Calculations on I6 Pb1 Sn1 Tl2 (P4/mmm, #123) with GGA-PBE yield a formation energy of -0.61 eV/atom. With SevenNet-l3i5 (machine-learned potential), we obtain for a sheet of Zr3SnS8 a formation energy of -1.22 eV/atom. With r²SCAN, we obtain for Hf1 O4 Si1 (P-6m2, #187) a formation energy of -3.30 eV/atom. Experiment gives Hf1 O4 Si1 (I41/amd) a formation enthalpy of -2050 kJ/mol (powder, 298 K, drop solution calorimetry). Calculations on Pb7 Zr10 (P-31m, #162) with SCAN (remark: doubtful: it includes the strain energy of another functional's geometry) yield a formation energy of -0.45 eV/atom. With MACE-MPA-0 (machine-learned potential), we obtain for Al1 O7 Si2 Y1 (C2/m, #12) a formation energy of -3.20 eV/atom. With GGA-PBEsol, we obtain for Fe1 H6 Mg1 Sr1 (F-43m, #216) a formation energy of -0.42 eV/atom. Calculations on TaNbC2 (R-3m) with PET-OMat-S (machine-learned potential) yield a formation energy of -0.59 eV/atom. With PBE+D4, we obtain for ordered In$_{0.6}$Ga$_{0.4}$P$_{0.2}$Sb$_{0.8}$ (R3m, #160) (remark: doubtful: it includes the strain energy of another functional's geometry) a formation energy of -0.07 eV/atom. With GGA-PBEsol, we obtain for S3 W1 (P4/nmm, #129) a formation energy of -0.08 eV/atom. Calculations on SrPt2 (Fd-3m) with PET-OMat-S (machine-learned potential) yield a formation energy of -0.87 eV/atom. Calculations on Ge4 Nb1 Ti1 (Amm2, #38) with PET-OMAD-S (machine-learned potential) yield a formation energy of -0.41 eV/atom. With PET-OMAD-S (machine-learned potential), we obtain for ordered In$_{0.5}$Ga$_{0.5}$BN$_{2}$ (P3m1, #156) a formation energy of -0.24 eV/atom. Calculations on rhombohedral BiAlO3 (R3c) with r²SCAN yield a formation energy of -2.32 eV/atom. With GGA-PBE, we obtain for a sheet of HgGeI4 a formation energy of -0.47 eV/atom. With LDA, we obtain for Ga1 P1 S1 Zn1 (R3m, #160) a formation energy of -0.63 eV/atom. Calculations on C1 Ge2 Mn2 Y1 (P4/mmm, #123) (ferromagnetically ordered) with GGA-PBE yield a formation energy of -0.37 eV/atom.